First-principles data

Q: What does r2SCAN give for famatinite-type In3GaAs4 ([001] axis strained uniaxially by +1.5%)?
A: The lattice parameter a is 5.970 angstrom, the unit-cell edge length c is 12.16 angstrom, the mass density is 5.471 g/cc, the nearest-neighbor distance averaged over all atoms is 2.540 angstrom, the shortest Ga nearest-neighbour distance is 2.477 angstrom and the longest center-to-vertex distance in the Ga coordination polyhedron is 2.477 angstrom.

Q: What does PBEsol give for cubic neptunium monoselenide (NpSe) in Pm-3m?
A: The mass density is 12.57 g/cc, the nearest-neighbor distance averaged over all atoms is 3.004 angstrom, the lattice parameter a is 3.469 angstrom and the average of the 8 shortest interatomic distances from the Se site is 3.004 angstrom.

Task: estimate the PBEsol result for FeCo2Te4 in C2/m.
Answer: formation energy -0.18 eV/atom

Q: What does PET-OMat-S (machine-learned potential) give for rhombohedral Ca2Au3P in R-3m?
A: The atomic volume is 20.7 Å³ per atom.

Q: What does r2SCAN give for TiSi in P4/mmm (on the lattice of TiAl)?
A: The nearest-neighbor distance averaged over all atoms is 2.810 angstrom and the average of the 12 shortest interatomic distances from the Si site is 2.832 angstrom.

Task: estimate the PBEsol+U result for K2NiPbO4 in P2/m (spins ferromagnetic).
Answer: net spin moment 0.25 μB per atom

Q: What does r2SCAN+D3(BJ)-ATM give for C18H8N4O2 in C2/m (+2% uniaxial strain along [100])?
A: The atomic volume is 9.7 Å³ per atom.
Measurements on unstrained C18H8N4O2 (C2/m) find a volume of 10.04 Å³/atom (296 K, diffraction).

Q: What does HISS give for monoclinic Sr2Mg2SiSn in P21/m (at the lattice parameters of Sr2Mg2SiGe)?
A: The calculated bandgap is 0.00 eV.

Q: What does vdW-DF-cx give for α-lead(II) oxide (strained +6.75% in shear between [100] and [001])?
A: The m_e* is 0.31 m0.

Task: estimate the HSE06+D3(BJ) result for trigonal Hf3S3Se2Te in P3m1.
Answer: average DOS within approximately ±0.2 eV of the Fermi level 0.103 states/eV per atom

Q: What does MACE-MPA-0 (machine-learned potential) give for tetragonal Co3IrNi4 in P4/mmm (remark: without LO-TO splitting)?
A: The top zone-centre optical mode is 240 cm-1.

Task: estimate the vdW-DF-cx result for orthorhombic CeGa in Cmcm.
Answer: net spin moment 0.47 μB per atom

Q: What does PET-OMAD-S (machine-learned potential) give for InGaAl8As4P6 in Pm (-1.5% biaxial strain in the (001) plane)?
A: The atomic volume is 21.4 Å³ per atom.

Task: estimate the GW (G₀W₀@PBE) result for MgGa2O4 in Pnma.
Answer: calculated min. direct gap 4.985 eV

Task: estimate the PET-OMat-S (machine-learned potential) result for orthorhombic Cd2Hg2S2SeTe in Amm2.
Answer: atomic volume 29.9 Å³ per atom

Q: What does r2SCAN give for orthorhombic Ti2Sb2TeSe in Imm2 (under an applied pressure of 1 GPa)?
A: The longest center-to-vertex distance in the Te coordination polyhedron is 2.970 angstrom and the volume strain ε_V is -1.233 %.

Task: estimate the PET-OMat-S (machine-learned potential) result for rhombohedral MoCo3Si4 in R3 (-0.5% equibiaxial strain in (0001)).
Answer: atomic volume 12.0 Å³ per atom

Q: What does MACE-MPA-0 (machine-learned potential) give for UNiCu4 in F-43m?
A: The compression modulus is 128 GPa.

Task: estimate the SevenNet-0 (machine-learned potential) result for tetragonal SrAgAsS4 in I-4.
Answer: elastic tensor component C11 34.09 GPa, elastic tensor component C12 15.31 GPa, elastic tensor component C13 16.86 GPa, elastic tensor component C33 17.47 GPa and elastic tensor component C44 -9.06 GPa

Q: What does r2SCAN give for C2ZnN2 in I-42d (at 12 GPa)?
A: The calculated min. direct gap is 4.858 eV.

Q: What does PBEsol give for 4H-germanium carbide ([0001] axis strained uniaxially by -4.5%)?
A: The min. optical phonon freq. at Γ (imag. as negative) is 116.6 cm-1, the relative permittivity ε_r (electronic contribution, averaged over directions) is 7.861, the directionally averaged long-wavelength refractive index is 2.804 and the linear birefringence (e-ray index minus o-ray index) is -0.069.

Task: estimate the HSE06 result for C3H9Br2IS in C2/c (at 2 GPa).
Answer: lattice parameter a 14.42 angstrom, unit-cell edge length c 14.09 angstrom, mass density 2.755 g/cc, nearest-neighbor distance averaged over all atoms 1.425 angstrom, shortest H nearest-neighbour distance 1.084 angstrom and longest center-to-vertex distance in the H coordination polyhedron 1.088 angstrom
Experiment gives C3H9Br2IS (C2/c) a = 15.057, b = 9.757, c = 14.982 Å (single crystal, 293 K, single-crystal X-ray diffraction, on the paper's own axes).

Q: What does r2SCAN give for tetragonal AgSnBi in P4/nmm?
A: The atomic volume is 27.3 Å³ per atom.

Task: estimate the PET-OMAD-S (machine-learned potential) result for rhombohedral Sn3Si4C2Ge5 in R3m.
Answer: formation energy 0.38 eV/atom